compound & symmetry & case & theory & remark & result & measured \\
\hline
Ru3Pt3Ga & P-1 & - & r2SCAN meta-GGA & - & E$_{form}$ -0.24 eV per atom & - \\
orthorhombic BaLa$_{5}$Ga$_{3}$ & Pnma & - & r2SCAN meta-GGA & the magnetic order is undecided & largest atom-resolved magnetic moment 0.24 Bohr magnetons; volume magnetization μ$_{0M}$ 0.08 T; abs(P(E$_{F}$)) 76 %; energy of the lowest non-ferromagnetic order relative to the ferromagnetic state 2 meV per magnetic atom & - \\
Ca2PtGeP4 & P2/m & - & r2SCAN meta-GGA & - & E$_{form}$ -0.61 eV per atom & - \\
orthorhombic MoAl$_{2}$ & Immm & - & r2SCAN meta-GGA & - & volumetric mass density 5.51 g cm⁻³; cohesive energy E$_{c}$ 4.45 eV per atom; density of states at the Fermi level 0.613 per eV per atom & - \\
orthorhombic CuO & Pbcm & - & r²SCAN+U & - & largest atom-resolved magnetic moment 0.64 Bohr magnetons; volume magnetization μ$_{0M}$ 0.00 T; energy of the lowest non-ferromagnetic order relative to the ferromagnetic state -59 meV per magnetic atom & CuO (monoclinic, C2/c): ordered moment = 0.6 μB (for Cu) \\
monoclinic Ni$_{3}$Sn$_{4}$ & C2/m & (001)-oriented surface, no spin & r2SCAN meta-GGA & - & E$_{vac}$ − E$_{F}$ 4.37 eV & - \\
ScMnB4 & Pbam & - & r2SCAN meta-GGA & - & volume per atom 8.8 Å³ per atom & - \\
triclinic SbB$_{2}$CO$_{6}$ & P1 & - & r²SCAN+rVV10 & - & magnetic moment per atom 0.00 Bohr magnetons per atom & - \\
tetragonal TaVPt$_{6}$ & P4/mmm & - & r2SCAN meta-GGA & - & bulk modulus B$_{0}$ 263 GPa & - \\
orthorhombic Rh$_{2}$Sn$_{6}$Ge & Pcca & - & r2SCAN meta-GGA & - & volume per atom 22.1 Å³ per atom & - \\
triclinic Zn$_{3}$MoO$_{5}$ & P1 & - & r2SCAN meta-GGA & - & volume per atom 12.1 Å³ per atom & - \\
orthorhombic KSrRhNbO$_{6}$ & Fddd & - & DFT (PBEsol) & - & volume per atom 12.3 Å³ per atom & - \\
orthorhombic SrCdGa$_{4}$O$_{8}$ & Imm2 & - & r2SCAN meta-GGA & - & magnetic moment per atom 0.00 Bohr magnetons per atom & - \\
monoclinic ScGa$_{2}$CrSe$_{6}$ & Cm & - & r²SCAN+rVV10 & - & E$_{form}$ -1.04 eV per atom & - \\
tetragonal AlPO$_{4}$ & P4/m & - & HSE06 hybrid DFT & - & calculated band gap 6.23 eV & AlPO4 (phase not stated): optical gap = 8.1 eV \\
triclinic Na$_{4}$CrOsW$_{2}$O$_{12}$ & P$\bar{1}$ & - & r²SCAN+U & - & volume per atom 11.0 Å³ per atom & - \\
hexagonal Zr$_{6}$Nb$_{3}$C$_{2}$N$_{7}$ & P$\bar{6}$m2 & - & r2SCAN meta-GGA & - & E$_{form}$ -1.54 eV per atom & - \\
Cr3ZnN & P-4m2 & - & r2SCAN meta-GGA & - & calculated band gap 0.00 eV & - \\
Ba4Zn5Ge29 & F-43m & - & r2SCAN meta-GGA & - & largest atom-resolved magnetic moment 0.19 Bohr magnetons; volume magnetization μ$_{0M}$ 0.02 T; abs(P(E$_{F}$)) 26 % & - \\
ScHfSi & P4/nbm & - & r2SCAN meta-GGA & the magnetic order is undecided & largest atom-resolved magnetic moment 0.46 Bohr magnetons; volume magnetization μ$_{0M}$ 0.16 T; abs(P(E$_{F}$)) 2 %; energy of the lowest non-ferromagnetic order relative to the ferromagnetic state 0.0 meV per magnetic atom & - \\
monoclinic YTh$_{4}$CoPd$_{14}$ & C2/m & - & r2SCAN meta-GGA & - & volumetric mass density 11.84 g cm⁻³; formation energy with respect to competing phases 40 meV/atom; cohesive energy E$_{c}$ 5.36 eV per atom; density of states at the Fermi level 0.17 per eV per atom & - \\
monoclinic Sc$_{2}$GeSb$_{2}$S$_{8}$ & C2/m & - & HSE06+D3 & - & calculated band gap 0.88 eV & - \\
tetragonal BeNiHfS$_{4}$ & P4$_{1}$22 & - & r²SCAN+rVV10 & - & largest atom-resolved magnetic moment 1.40 Bohr magnetons; volume magnetization μ$_{0M}$ 0.00 T; energy of the lowest non-ferromagnetic order relative to the ferromagnetic state -19 meV per magnetic atom & - \\
monoclinic NaV$_{6}$O$_{15}$ & Cm & - & r2SCAN meta-GGA & the magnetic order is undecided & largest atom-resolved magnetic moment 0.23 Bohr magnetons; volume magnetization μ$_{0M}$ 0.04 T; abs(P(E$_{F}$)) 100 %; energy of the lowest non-ferromagnetic order relative to the ferromagnetic state 0.0 meV per magnetic atom & - \\
tetragonal Ba$_{2}$SrGe$_{2}$ & P4/mbm & - & r2SCAN meta-GGA & - & volume per atom 35.6 Å³ per atom & - \\
rhombohedral Pt$_{3}$AlO$_{2}$ & R$\bar{3}$m & - & r2SCAN meta-GGA & the magnetic order is undecided & magnetic moment per atom 0.12 Bohr magnetons per atom & - \\
tetragonal Zn$_{7}$Al$_{2}$Sn$_{2}$GeTe$_{8}$ & P$\bar{4}$m2 & - & r²SCAN+rVV10 & - & magnetic moment per atom 0.00 Bohr magnetons per atom & - \\
CaPb3OSe3 & P4/mmm & (111) surface & r²SCAN+rVV10 & perhaps lowered by a distortion & surface energy 0.21 J m⁻² & - \\
monoclinic MgBe$_{2}$H$_{6}$ & P2$_{1}$ & - & r²SCANh & - & relative mass loss Δm/m$_{0}$ for the first H$_{2}$ release step 8.33 % & - \\
AlWO4 & Cmmm & no spin & r2SCAN meta-GGA & - & volume per atom 9.9 Å³ per atom & AlWO4 (C2/m): volume = 9.78 Å³/atom (diffraction) \\
Fe9In3O16 & P1 & - & r²SCAN+U & - & volume per atom 11.6 Å³ per atom & - \\
AcCuO2 & R-3m & - & r²SCAN+rVV10 & - & magnetic moment per atom 0.00 Bohr magnetons per atom & - \\